First-principles data

When Sb<sub>2</sub>Se<sub>2</sub>Te in R-3m (shear strain of +4.5% between the [11-20] and [0001] directions) is calculated with LDA, the strain energy E<sub>s</sub> is 6.956 meV per atom and the τ is 1.763 GPa.
We ran HSE06 on AuPd<sub>5</sub> in P4/mmm (remark: doubtful: it relaxed to a cell whose proportions differ from the given one's by over 8%) and found that its average DOS within approximately ±0.2 eV of the Fermi level is 0.830 states/eV per atom.
We ran LMBJ on Ti<sub>2</sub>LaCsO<sub>6</sub> in C2/m (remark: doubtful) and found that its electron band mass is 3.85 m_e.
We ran r2SCAN+rVV10 on SnSe in Fmm2 and found that its cell volume per atom is 28.7 A^3/atom. Measurements on SnSe (Fm-3m) find a volume of 27.27 Å³/atom (diffraction).
We ran PET-OMat-S (machine-learned potential) on ZrPd3 in Pm-3m (remark: without LO-TO splitting) and found that its highest Γ-point phonon frequency is 191 cm-1.
We ran HSE06 on InY<sub>2</sub> in P6<sub>3</sub>/mmc (uniaxial ε_[1-100] = +2.4%, ε<sub>⊥</sub> = 0) and found that its lowest zone-centre optic mode frequency (negative when imaginary) is 67.14 cm-1.
We ran HSE06 on Ba<sub>2</sub>SiO<sub>4</sub> in P2<sub>1</sub>/m and found that its formation energy per atom is -3.04 eV per atom. In experiments on Ba2SiO4 (Pnma), the formation enthalpy is -2287.8 kJ/mol (298 K).
When Sn<sub>2</sub>LaGe<sub>2</sub> in P-3m1 is calculated with HSE06, the computed VBM–CBM gap is 0.00 eV.
We ran r²SCAN on double perovskite TaInBa<sub>2</sub>O<sub>6</sub> and found that its low-frequency dielectric constant is 26.0. In experiments on it, the static permittivity is 37.2 (ceramic, microwave frequency).
We ran LDA on InZr<sub>3</sub> in P6<sub>3</sub>/mmc (remark: without LO-TO splitting) and found that its highest Γ-point phonon frequency is 207 cm-1.
When GeSn2SiO8 in Cmm2 is calculated with r²SCAN (remark: without LO-TO splitting), the highest Γ-point phonon frequency is 844 cm-1.
When MgZrCu in P4/nmm is calculated with PET-OMat-S (machine-learned potential) (remark: without LO-TO splitting), the highest Γ-point phonon frequency is 245 cm-1.
When ReRb<sub>2</sub>CsO<sub>4</sub> in I-4 is calculated with r²SCAN, the lowest zone-centre optic mode frequency (negative when imaginary) is 53.82 cm-1.
We ran HSE06 on TiTe<sub>2</sub> in I4/mmm and found that its average DOS within approximately ±0.2 eV of the Fermi level is 0.340 states/eV per atom, its spin polarisation near the Fermi level is 67.19 % and its maximum local spin moment is 1.506 μ_B.
We ran mBEEF on rutile SnO2 in P42/mnm (-3% biaxial strain in the (110) plane, other dimensions held) and found that its strain energy E<sub>s</sub> is 50.13 meV per atom and its average in-plane stress (σ<sub>xx</sub> + σ<sub>yy</sub>)/2 (tensile > 0) is -21.73 GPa.
We ran rVV10 on ZrSe2I2 in C2/m (+2% biaxial strain in the (001) plane) and found that its strain energy E<sub>s</sub> is 5.124 meV per atom and its average in-plane stress (σ<sub>xx</sub> + σ<sub>yy</sub>)/2 (tensile > 0) is 1.214 GPa.
When InLuSe<sub>2</sub> in R3m is calculated with PBEsol (remark: without LO-TO splitting), the highest Γ-point phonon frequency is 165 cm-1.
When CrAg<sub>2</sub>O<sub>2</sub> in P-3m1 is calculated with r²SCAN, the average DOS within approximately ±0.2 eV of the Fermi level is 0.353 states/eV per atom, the spin polarisation near the Fermi level is 84.77 % and the maximum local spin moment is 2.444 μ_B.
When Rb<sub>2</sub>I<sub>2</sub>BrCl in P-1 (superlattice period 2 + 2) is calculated with PBEsol, the cell volume per atom is 41.9 A^3/atom.
When ZrRu in R-3m is calculated with LDA, the average DOS within approximately ±0.4 eV of the Fermi level is 0.375 states/eV per atom.
We ran MACE-MPA-0 (machine-learned potential) on VCu5 in Cmmm (remark: not the ground state) and found that its cell volume per atom is 12.5 A^3/atom.
We ran PBEsol on CaHgSe2 in R-3m and found that its electron band mass is 0.09 m_e.
We ran r²SCAN on GaIr<sub>3</sub>Y<sub>2</sub> in R-3m and found that its resistivity ρ at 300 K is 36.1 μΩ-cm.
When Sc2Co4BCSi2 in Amm2 is calculated with AM05, the average DOS within approximately ±0.2 eV of the Fermi level is 0.449 states/eV per atom.
When NiSrF<sub>6</sub> in R-3m (at a pressure of 8 GPa) is calculated with HSE06, the computed smallest valence-to-conduction band gap at the same k-point is 4.059 eV.
When Pb2MgSe2Te in Immm is calculated with r²SCAN, the formation energy per atom is -0.79 eV per atom.
When PdP<sub>2</sub>O<sub>6</sub> in Pmna (+1.5% uniaxial strain parallel to [100]) is calculated with r²SCAN, the cell volume per atom is 13.6 A^3/atom. Experiment gives unstrained PdP2O6 (Pmna) a volume of 13.41 Å³/atom (diffraction).
We ran r²SCAN on Ta<sub>2</sub>O<sub>5</sub> in Cmmm (under biaxial strain of +2.4% in the (010) plane, other dimensions fixed) and found that its strain energy E<sub>s</sub> is 28.71 meV per atom and its average in-plane stress (σ<sub>xx</sub> + σ<sub>yy</sub>)/2 (tensile > 0) is 13.12 GPa.
We ran PBEsol on AlNb<sub>3</sub>CN in P-3m1 and found that its compression modulus is 217 GPa.
When SrBaGe<sub>4</sub>As<sub>4</sub> in P2/m is calculated with r2SCAN+rVV10, the lowest zone-centre optic mode frequency (negative when imaginary) is 60.44 cm-1.
When ZrHf<sub>4</sub>S<sub>6</sub>Se<sub>4</sub> in P3m1 is calculated with r2SCAN+D3(BJ), the computed smallest valence-to-conduction band gap at the same k-point is 1.546 eV.
We ran r²SCAN on GeSiO<sub>4</sub> in Cmmm (remark: without LO-TO splitting) and found that its highest Γ-point phonon frequency is 906 cm-1.